First-principles data

hybrid DFT (HSE06) predicts that monoclinic KNaAg2C4N4 (space group P2/m, no. 10) (at a pressure of 4 GPa) has a mean atomic volume of 16.5 Å^3/atom.
DFT (PBEsol) gives triclinic HgGa2SeTe3 (space group P1, no. 1) an E_form of -0.32 eV/atom.
PBEsol+SOC predicts that tetragonal LaMn2Si2 (space group I4/mmm, no. 139) has a density of states N(E) averaged over approximately E_F ± 0.2 eV of 0.604 states/eV per atom, a highest spin moment of any atom of 1.807 Bohr magnetons and a largest orbital moment magnitude on any atom of 0.031 Bohr magnetons. In the lab, it shows an ordered moment of 2.4 μB (for Mn, 2 K, neutron diffraction).
PET-OMat-S (machine-learned potential) gives C15 TiCr2 (-0.5% [111] uniaxial strain) (remark: without LO-TO splitting) a highest Γ-point phonon frequency of 415 1/cm.
HISS+SOC predicts that tetragonal Mg2CdHgSe4 (space group I-4, no. 82) has a bulk modulus B_0 of 53 GPa.
MACE-MPA-0 (machine-learned potential) predicts that HfW2NbSi4 (space group Pm) has a wavenumber of the lowest-lying optical phonon at the Brillouin zone centre (negative if imaginary) of 59.18 1/cm.
DFT (r2SCAN) predicts that Sc2Zr2FeRuCo2 (space group I4mm) (+1.2% biaxial strain in the (001) plane) has a density of states N(E) averaged over approximately E_F ± 0.2 eV of 0.378 states/eV per atom, an E_strained − E_unstrained of 4.774 meV atom⁻¹ and an average in-plane normal stress (+ tensile, − compressive) of 3.964 GPa.
r2SCAN+D3(BJ) predicts that tetragonal MgY2ScN (space group P4/mmm, no. 123) has a density of states N(E) averaged over approximately E_F ± 0.4 eV of 0.605 states/eV per atom.
DFT (LDA) predicts that orthorhombic Ba2Ag3Ga (space group Pmm2, no. 25) has a density of states N(E) averaged over approximately E_F ± 0.2 eV of 0.642 states/eV per atom.
DFT (PBEsol) predicts that rhombohedral Mg2Pb3 (space group R-3m, no. 166) (strained +2.4% in shear between [0001] and [11-20]) has a wavenumber of the lowest-lying optical phonon at the Brillouin zone centre (negative if imaginary) of 15.18 1/cm.
DSH+SOC gives Ba2Te2SeS (space group P1) (+2.4% biaxial strain in the (001) plane) a calculated lowest direct bandgap of 1.861 eV.
DFT (PBEsol) predicts that rhombohedral InGaY2N4 (space group R3m, no. 160) (+2.4% [11-20] uniaxial strain) (remark: doubtful) has an ε_∞ (isotropic average) of 7.827 and an orientationally averaged refractive index in the long-wavelength limit of 2.798.
HSEsol+SOC predicts that cubic IrPdCuGa (space group F-43m, no. 216) has a mean atomic volume of 13.1 Å^3/atom.
hybrid DFT (HSE06) gives monoclinic SrAsH (space group P21/m, no. 11) (+1.6% isotropic strain within the (010) plane) a wavenumber of the lowest-lying optical phonon at the Brillouin zone centre (negative if imaginary) of 60.95 1/cm.
PET-OMat-S+D3(BJ) (machine-learned potential) predicts that trigonal CsSrBiBr6 (space group P312, no. 149) (remark: without LO-TO splitting) has a highest Γ-point phonon frequency of 158 1/cm.
DFT (PBEsol) predicts that orthorhombic Rb4I3BrF4 (space group Amm2, no. 38) (+0.5% [001] uniaxial strain) has an E_strained − E_unstrained of 0.113 meV atom⁻¹ and a uniaxial stress σ (positive in tension) of 0.247 GPa.